First-principles data

DFT-PBE run on wurtzite AsIn (P63mc), +1% [1-100] uniaxial strain finished: lattice constant a = 4.397 Å, lattice constant c = 7.164 Å, density = 5.291 g/cm³, mean distance to the nearest neighbour = 2.681 Å, shortest distance from As to its first shell of neighbours = 2.681 Å, longest distance from As to its first shell of neighbours = 2.688 Å [expt.: unstrained AsIn (F-43m): density 5.66 g/cm³ (300 K); unstrained AsIn (wurtzite, P63mc): a = 4.274 Å]
DFT-PBEsol run on monoclinic CoGeNiSi (P21), (001) in-plane biaxial strain of -2% finished: lattice constant a = 4.415 Å, lattice constant b = 4.435 Å, lattice constant c = 4.628 Å, density = 8.004 g/cm³, mean distance to the nearest neighbour = 2.312 Å, shortest distance from Co to its first shell of neighbours = 2.281 Å
PBE+D3(BJ) run on hexagonal S2W (P63/mmc), (0001) in-plane biaxial strain of -2% finished: lattice constant a = 3.091 Å, lattice constant c = 12.21 Å, density = 8.152 g/cm³, mean distance to the nearest neighbour = 2.395 Å, shortest distance from W to its first shell of neighbours = 2.395 Å, longest distance from W to its first shell of neighbours = 2.395 Å [expt.: unstrained S2W (molybdenite, P63/mmc): density 7.7325 g/cm³ (299 K, X-ray diffraction); unstrained S2W (tungstenite, P63/mmc): a = 3.154, c = 12.362 Å]
DFT-PBEsol run on α-LiAlO2 (R-3m), +0.5% biaxial strain in the (0001) plane finished: lattice constant a = 2.817 Å, lattice constant c = 14.17 Å, density = 3.372 g/cm³, mean distance to the nearest neighbour = 1.967 Å, shortest distance from Li to its first shell of neighbours = 2.108 Å, longest distance from Li to its first shell of neighbours = 2.108 Å [expt.: unstrained LiAlO2 (α, R-3m): a = 2.799, c = 14.18 Å, density 3.401 g/cm³]
DFT (r2SCAN) run on monoclinic BrClN2Th2 (P21/m), (001) in-plane biaxial strain of +3% finished: lattice constant a = 7.576 Å, lattice constant b = 4.218 Å, lattice constant c = 8.060 Å, density = 7.833 g/cm³, mean distance to the nearest neighbour = 2.644 Å, shortest distance from Br to its first shell of neighbours = 3.345 Å
DFT-PBE run on rhombohedral ordered Ga0.6Al0.4Sb (R3m), -1.5% [11-20] uniaxial strain finished: lattice constant a = 4.400 Å, lattice constant c = 53.97 Å, density = 4.849 g/cm³, mean distance to the nearest neighbour = 2.681 Å, shortest distance from Ga to its first shell of neighbours = 2.679 Å, longest distance from Ga to its first shell of neighbours = 2.694 Å
DFT-PBE run on Na4SnS4 (P-421c) finished: lattice constant a = 7.940 Å, lattice constant c = 6.996 Å, density = 2.552 g/cm³, mean distance to the nearest neighbour = 2.601 Å, shortest distance from S to its first shell of neighbours = 2.429 Å, longest distance from S to its first shell of neighbours = 2.429 Å [expt.: a = 7.837, c = 6.95 Å (tetragonal, X-ray diffraction), density 2.64 g/cm³ (tetragonal)]
DFT (r2SCAN) run on rhombohedral Cd2S4SeZn3 (R3m), at 1.5 gigapascals finished: lattice constant a = 3.945 Å, lattice constant c = 48.96 Å, density = 4.743 g/cm³, mean distance to the nearest neighbour = 2.390 Å, shortest distance from Cd to its first shell of neighbours = 2.488 Å, longest distance from Cd to its first shell of neighbours = 2.518 Å
DFT-PBE run on InPS4 (I-4), at 2 GPa finished: lattice constant a = 5.607 Å, lattice constant c = 9.060 Å, density = 3.195 g/cm³, mean distance to the nearest neighbour = 2.127 Å, shortest distance from P to its first shell of neighbours = 2.052 Å, longest distance from P to its first shell of neighbours = 2.052 Å [expt.: InPS4 (I-4) at ambient pressure: a = 5.6, c = 9.02 Å (structure determination); InPS4 (tetragonal, I-4) at ambient pressure: density 3.177 g/cm³ (calculated from X-ray cell)]
DFT (LDA) run on trigonal Cd3SeTe2 (P3m1), -2.4% [0001] uniaxial strain finished: lattice constant a = 4.486 Å, lattice constant c = 10.62 Å, density = 6.023 g/cm³, mean distance to the nearest neighbour = 2.686 Å, shortest distance from Se to its first shell of neighbours = 2.597 Å, longest distance from Se to its first shell of neighbours = 2.670 Å
rev-vdW-DF2 run on monoclinic ordered Sn0.25Ge0.75Se (Pm) finished: lattice constant a = 4.417 Å, lattice constant b = 3.964 Å, lattice constant c = 11.21 Å, density = 5.518 g/cm³, mean distance to the nearest neighbour = 2.615 Å, β of the conventional cell = 90.45 °
DFT (r2SCAN) run on orthorhombic Ge6N8Sr (Imm2) finished: lattice constant a = 8.282 Å, lattice constant b = 9.705 Å, lattice constant c = 5.085 Å, density = 5.163 g/cm³, mean distance to the nearest neighbour = 1.884 Å
DFT-PBE run on rhombohedral HfLi2O6W (R3) finished: lattice constant a = 5.207 Å, lattice constant c = 13.94 Å, density = 7.186 g/cm³, mean distance to the nearest neighbour = 1.966 Å, shortest distance from Li to its first shell of neighbours = 2.017 Å, longest distance from Li to its first shell of neighbours = 2.278 Å
DFT-PBE run on Tm3Nd9Fe2Bi4 (Pm) finished: lattice constant a = 8.627 Å, lattice constant b = 4.178 Å, lattice constant c = 14.87 Å, β of the conventional cell = 90.10 °
DFT-PBEsol run on KLiTa2O6 (R32) finished: lattice constant a = 5.491 Å, lattice constant c = 13.75 Å, density = 6.994 g/cm³, mean distance to the nearest neighbour = 2.072 Å
DFT-PBEsol run on cubic AlInPt (F-43m) finished: lattice constant a = 6.157 Å, density = 9.589 g/cm³, mean distance to the nearest neighbour = 2.666 Å
DFT (LDA) run on rhombohedral Hf2NiRuSi2 (R-3m), at 3 gigapascals finished: lattice constant a = 3.899 Å, lattice constant c = 22.28 Å, density = 9.731 g/cm³, mean distance to the nearest neighbour = 2.467 Å, shortest distance from Ni to its first shell of neighbours = 2.396 Å, longest distance from Ni to its first shell of neighbours = 2.539 Å
DFT-PBE run on Pt8Ge3Si5 (Pm), +1% biaxial strain in the (001) plane finished: lattice constant a = 5.770 Å, lattice constant b = 3.699 Å, lattice constant c = 12.04 Å, density = 12.40 g/cm³, mean distance to the nearest neighbour = 2.453 Å, shortest distance from Si to its first shell of neighbours = 2.413 Å
r²SCAN+D3(BJ) run on Hf2ZrTiSe8 (P-3m1), +1.2% biaxial strain in the (0001) plane finished: lattice constant a = 3.755 Å, lattice constant c = 24.41 Å, density = 6.281 g/cm³, mean distance to the nearest neighbour = 2.652 Å, shortest distance from Ti to its first shell of neighbours = 2.598 Å, longest distance from Ti to its first shell of neighbours = 2.598 Å
DFT-PBE run on monoclinic CoNiO2 (P2/m), (100) in-plane biaxial strain of +0.8% finished: lattice constant a = 3.007 Å, lattice constant b = 2.919 Å, lattice constant c = 4.287 Å, density = 6.602 g/cm³, mean distance to the nearest neighbour = 2.095 Å, shortest distance from Co to its first shell of neighbours = 2.095 Å
rev-vdW-DF2 run on hexagonal ordered W0.25Mo0.75Se2 (P-6m2) finished: lattice constant a = 3.303 Å, lattice constant c = 26.08 Å, density = 7.439 g/cm³, mean distance to the nearest neighbour = 2.541 Å, shortest distance from Mo to its first shell of neighbours = 2.539 Å, longest distance from Mo to its first shell of neighbours = 2.540 Å
DFT-PBEsol run on monoclinic Ge3Ni3PtSi (Pm) finished: lattice constant a = 5.341 Å, lattice constant b = 3.489 Å, lattice constant c = 5.844 Å, density = 9.410 g/cm³, mean distance to the nearest neighbour = 2.346 Å, β of the conventional cell = 90.46 °
DFT-PBEsol run on hexagonal FeLaNi4 (P-6m2), (11-20) in-plane biaxial strain of -1.2% finished: lattice constant a = 4.928 Å, lattice constant c = 3.868 Å, density = 8.664 g/cm³, mean distance to the nearest neighbour = 2.471 Å, shortest distance from Fe to its first shell of neighbours = 2.393 Å, longest distance from Fe to its first shell of neighbours = 2.414 Å
DFT-PBE run on trigonal GeNiPd (P3m1), (0001) in-plane biaxial strain of +0.8% finished: lattice constant a = 4.100 Å, lattice constant c = 5.852 Å, density = 9.267 g/cm³, mean distance to the nearest neighbour = 2.441 Å, shortest distance from Pd to its first shell of neighbours = 2.443 Å, longest distance from Pd to its first shell of neighbours = 3.185 Å [expt.: unstrained GeNiPd (PbFCl type, P4/nmm): density 9.74 g/cm³ (X-ray density, X-ray diffraction)]